MgCdS2 (space group I-42d, #122) by ensemble Monte Carlo (on r²SCAN's valleys corrected by HSE06) => relative decrease in electron velocity between the peak-velocity field and twice that field 34 %, electron peak velocity v_peak 1.82 10⁷ cm/s, field E at which electron v_d reaches 90% of v_max 92 kV/cm, Monte Carlo electron mobility along the field 280 cm2/V·s, threshold field E_th for peak electron velocity 120 kV/cm, average carrier energy for electrons under a 100 kV/cm applied field 0.247 eV
Ti4Ag9C3 (space group P-3m1) by r2SCAN => net spin moment 0.0 Bohr magnetons per atom
Li2PtIn (space group P63/mmc, #194) by r2SCAN => width of the spectral range with hyperbolic behavior 0.00 eV, chroma C* 11, L* 82, color coordinate a* -1, b* color value (+ yellow, − blue) 11, minimum plasma energy over polarizations 4.95 eV
LaY3Rh3PtSbTe3(100) surface (space group Amm2, #38) by r²SCAN+rVV10 (remark: may be polar) => γ_surf 1.2 J m-2
TiWRu4ZnSn(112) surface (space group P4/mmm, #123) by r2SCAN => E_vac − E_F 4.5 eV
Nb3PoBr3Cl4 (space group P3m1, #156) by r²SCAN+rVV10 => E_form -1.3 eV atom⁻¹
PaRhSn (space group P-62m, #189) by r2SCAN (remark: the magnetic order is undecided) => maximum on-site magnetic moment 0.78 μ_B, magnetization 0.18 T, spin polarization ratio at the Fermi energy (absolute value) 75 %, E(lowest non-FM order) − E(FM) 2 meV per magnetic atom
Pt2TiO6 (space group P-31m, #162) by r²SCAN+U => K_0 235 GPa
scheelite-type HfSiO4 (space group I41/a, #88) by r2SCAN => atomic volume 10 A^3/atom [measured: HfSiO4 (I41/amd): volume = 10.73 Å³/atom (diffraction)]
FeNi (space group I41/amd) by phonons alone in PBEsol, with the spins held in order, at 300 K => ρ_ph(300 K) 2.89 μΩ-cm, electron MFP for e-ph scattering ℓ_e-ph(300 K) 51.1 nm [measured: FeNi (alloy, Fm-3m): resistivity = 37 μΩ cm (300 K, four-point probe)]
Cu3In (space group I4/mmm, #139) by r²SCAN+rVV10 => atomic volume 14 A^3/atom
Sc6O5N(111) surface (space group P4/mmm, #123) by r2SCAN => γ_surf 1.3 J m-2
KNaCaSiS4 (space group P21, #4) by r2SCAN => Debye velocity v_D 2.80 km/s, fastest elastic wave speed in any crystal direction 5.95 km/s, slowest speed of sound in any crystal direction 1.66 km/s, polycrystalline acoustic impedance 10.6 MRayl, minimum lattice thermal conductivity at 300 K (Cahill model) 0.62 W/mK
CaCu2Ga (space group Pnma), (101) surface by r2SCAN => γ_surf 0.9 J m-2
TiSnO4 (space group P-421m, #113) by HSE06 => net spin moment 0.0 Bohr magnetons per atom
FeCoGa (space group P-3m1, #164) by r²SCAN, quasi-harmonic to first order => mean linear thermal expansion coefficient at 300 K from r2SCAN 12.7 10⁻⁶/K, average linear thermal expansion coefficient from 300 to 1000 K calculated with r2SCAN 13.3 10⁻⁶/K, r2SCAN Grüneisen parameter γ at 300 K 1.83, r2SCAN thermal pressure coefficient at 300 K 5.97 MPa/K